According to GW (G0W0@r²SCAN), LaSi2TaO8 in I-4m2 has a calculated smallest valence-to-conduction band gap at the same k-point of 5.024 eV. According to optPBE-vdW, Sn$_2$S$_3$Se in C2/m has a formation enthalpy of -0.45 eV atom⁻¹. According to PBEsol, CaAuPdGe2 in I-4m2 has an average DOS within approximately ±0.2 eV of the Fermi level of 0.442 states/eV per atom, a Hill-averaged shear modulus G$_H$ of 25.83 GPa, an isotropic Young's modulus in the Voigt–Reuss–Hill (VRH) scheme of 70.92 GPa, an elastic stiffness c11 of 140.6 GPa, an elastic stiffness c12 of 48.74 GPa and an elastic stiffness c13 of 79.81 GPa. According to PBEsol, KAgF$_6$ in R-3m has an elastic stiffness c13 of 8.41 GPa, an elastic stiffness c33 of 42.06 GPa, an elastic stiffness c44 of 4.74 GPa, a ν (Hill average) of 0.329, a longitudinal wave speed c$_L$ in a polycrystal of 2.715 km s⁻¹ and a transverse acoustic velocity v$_T$ in polycrystalline form of 1.370 km s⁻¹. According to LDA, PbSnO$_3$ in R-3 (P = 3 GPa) has a V/N of 14.8 Å^3/atom. Experiment gives PbSnO3 (Fd-3m) at ambient pressure a volume of 15.39 Å³/atom (diffraction). At the AM05 level, Ta$_2$CO in P3m1 shows a V/N of 13.4 Å^3/atom. At the HSE06+D3(BJ) level, InGa$_3$Te$_2$Se$_2$ in R3m ((0001)-plane biaxial strain: -1%) shows a minimum optical phonon frequency ω$_{min}$ at the Γ point (imaginary modes negative) of 23.48 cm-1. According to HSE06, Rb$_2$Li$_2$TeSe in Imma (+1% uniaxial deformation along [001]) has a V/N of 29.9 Å^3/atom.